Calculated properties

* NaCl-type NaI: DFT-PBEsol elastic constant C44 6.84 GPa, VRH Poisson's ratio 0.273, isotropic aggregate VP 2.809 km s⁻¹, shear sound speed (polycrystalline) 1.568 km s⁻¹, Debye temperature from elastic wave velocities 162.7 K [measured: C44 = 7.36 GPa (rocksalt), Poisson's ratio = 0.27 (cubic, polycrystal, 293 K), longitudinal speed of sound = 2.731 km/s (NaCl structure, polycrystal, derived from elastic constants and density, VRH average), transverse speed of sound = 1.518 km/s (NaCl structure, polycrystal, derived from elastic constants and density, VRH average), Debye temperature = 163 K (single crystal, calorimetric, specific heat from 2.4 to 8 K)]
* Al2 As1 B1 P2 (P3m1): DFT-PBEsol lowest zone-centre optic mode frequency (negative when imaginary) 86.34 cm^-1, lattice thermal conductivity at 300 K, averaged over x, y and z 41.93 W/m-K, lattice thermal conductivity κ⊥ (normal to c) at 300 K 45.91 W/m-K, c-axis κ_lat at 300 K 33.97 W/m-K, orientation-averaged phonon thermal conductivity at 300 K for isotopically pure material 42.20 W/m-K
* Cd1 Pb1 Y1 (F-43m): DFT-PBEsol elastic constant C44 7.77 GPa, VRH Poisson's ratio 0.435, isotropic aggregate VP 2.735 km s⁻¹, shear sound speed (polycrystalline) 0.927 km s⁻¹, Debye temperature from elastic wave velocities 103.5 K
* TaMo (P4/nmm): DFT-PBEsol 300 K lattice-scattering resistivity in the basal plane 4.961 μΩ·cm, ρph(300 K) along c 5.734 μΩ·cm, λep 0.284, electron mean free path at 300 K 14.70 nm
* ordered In₀.₂₅Ga₀.₂₅Al₀.₅N (I-4): DFT-PBEsol (remark: without LO-TO splitting) highest-frequency Γ mode without LO–TO splitting 708 cm^-1
* fcc Ir: DFT-PBEsol average DOS within approximately ±0.4 eV of the Fermi level 0.938 states/eV per atom, shear modulus (VRH average) 243.2 GPa, isotropic Young's modulus in the Voigt–Reuss–Hill (VRH) scheme 603.7 GPa, elastic constant C11 645.8 GPa, elastic constant C12 259.6 GPa, elastic constant C44 283.9 GPa [measured: shear modulus = 209 GPa (fcc), Young's modulus = 528 GPa (fcc, 293 K), C11 = 580 GPa (fcc, 298 K), C12 = 242 GPa (single crystal, 300 K), C44 = 256 GPa (single crystal, 300 K)]
* Al2 As1 In1 Sb2 (I-4m2): PET-OMat-S (machine-learned potential) V/N 29.7 Å3/atom
* Ag1 Ir1 W2 (Pmm2): SevenNet-l3i5 (machine-learned potential) shear modulus (VRH average) 62.60 GPa, isotropic Young's modulus in the Voigt–Reuss–Hill (VRH) scheme 174.7 GPa, VRH Poisson's ratio 0.395, isotropic aggregate VP 4.547 km s⁻¹, shear sound speed (polycrystalline) 1.893 km s⁻¹, Debye temperature from elastic wave velocities 253.7 K
* PtS (P42/mmc), at 8 GPa: DFT-PBEsol (remark: without LO-TO splitting) highest-frequency Γ mode without LO–TO splitting 509 cm^-1
* fcc La: DFT-PBEsol density 6.772 g/cm^3, average nearest-neighbor distance ⟨dNN⟩ 3.639 Å, unit-cell parameter a 5.146 Å, average of the 12 shortest interatomic distances from the La site 3.639 Å [measured: density = 6.19 g/cm³ (ccp, 298 K), a = 5.305 Å (fcc, polycrystal, 293 K, X-ray diffraction)]
* Mg1 Pt1 Sb1 (F-43m), on the lattice of MgAgSb: DFT-PBEsol average nearest-neighbor distance ⟨dNN⟩ 2.803 Å, average of the 8 shortest interatomic distances from the Pt site 2.803 Å
* B2 P1 Sb1 (R3m): PBEsol on HSE06 bands + SOC (remark: doubtful) μh (300 K, directional average) 2283 cm²/Vs, hole mobility perpendicular to the c axis at 300 K 2949 cm²/Vs, hole mobility along the c axis at 300 K 951.8 cm²/Vs, hole mobility parallel to the applied stress at 300 K 951.8 cm²/Vs, average hole mobility perpendicular to the stress at 300 K 2949 cm²/Vs
* zinc-blende InP (F-43m), at 3 GPa: B3LYP calculated minimum vertical band gap 2.013 eV [measured: InP (sphalerite, F-43m) at ambient pressure: band gap = 1.35 eV (at Γ)]
* PdSiGe (I-4m2): DFT-r2SCAN bulk modulus K 109 GPa
* zinc-blende CdS (F-43m): DFT-PBEsol (remark: doubtful) average linear thermal expansion coefficient at 300 K 3.775 ×10⁻⁶ K⁻¹ [measured: CdS (hexagonal, P63mc): linear thermal expansion coefficient = 4 10⁻⁶/K (300 K)]
* VPdSi (P4/nmm): DFT-PBEsol E_form -0.17 eV/atom